Computed values

- CuMnTeS in P3m1, transition: Néel: r2SCAN fit to orders Weiss temperature θ from a fit to spin-configuration energies -428 K
- LaBiO2 in #12: r2SCAN+rVV10 formation enthalpy -2.58 eV/atom
- Pt2ThO4 (001) in #88: r²SCAN surface energy per unit area 1.34 J/m2
- Sr2Cu2O5 in #55: r²SCAN formation enthalpy -1.76 eV/atom
- LiAlV2S6 in #5: r2SCAN+rVV10 V/N 20.3 Å3/atom
- LiY2CoC2 in #136: r²SCAN G 41 GPa, Young's modulus E 107 GPa
- HBO2 in #76: a learned potential, on a structure that the potential relaxed and DFT didn't equilibrium volume V0 from ML force field relaxation only (no DFT relaxation) 6.72 Å3/atom, formation energy from a machine-learning potential on its own relaxed structure without DFT relaxation -2.047 eV/atom, energy relative to competing phases from a machine-learning potential, on a geometry optimized with the potential but not with DFT 75 meV per atom; vs observed: HBO2 (P21/c): volume = 8.88 Å³/atom (diffraction); HBO2 (phase not stated): formation enthalpy = -794.25 kJ/mol, or -2.058 eV/atom (298.15 K)
- Cu3PdSbSe5 in #156: r2SCAN+rVV10 total magnetic moment per atom 0.00 Bohr magnetons per atom
- Mn7ScS8 in #225: r²SCAN crystal density 4.10 g/cm³, formation energy with respect to competing phases 70 meV per atom, energy of cohesion 4.33 eV/atom, DOS at the Fermi level 0.21 per eV per atom
- SnMoSe5 in #143: r2SCAN+rVV10 crystal density 6.03 g/cm³, formation energy with respect to competing phases 103 meV per atom, energy of cohesion 3.69 eV/atom
- luberoite (Pt5Se4), ISPIN = 1: r2SCAN+rVV10 crystal density 11.88 g/cm³, energy of cohesion 4.68 eV/atom, DOS at the Fermi level 0.437 per eV per atom; vs observed: Pt5Se4 (luberoite, P21/c): density = 12.79 g/cm³ (measured specific gravity, synthetic)
- CoPd3Be4 in Im-3m, no spin: r²SCAN formation enthalpy -0.47 eV/atom
- FeGa2Te4 in #82: r2SCAN+rVV10 V/N 30.1 Å3/atom
- Sr2Sb2Te3 in R-3m: HSE06 with spin-orbit coupling offset of the lowest direct bandgap above the fundamental bandgap (HSE06 hybrid functional with spin–orbit interaction) 0.06 eV, Eg(HSE06) − Eg(HSE06+SOC) -0.48 eV, non-SOC HSE06 bandgap 0.00 eV
- Nb3In6Si in #12: r²SCAN V/N 23.0 Å3/atom
- BiScSnO5 in #11: r2SCAN+rVV10 crystal density 7.36 g/cm³, formation energy with respect to competing phases 18 meV per atom, energy of cohesion 5.44 eV/atom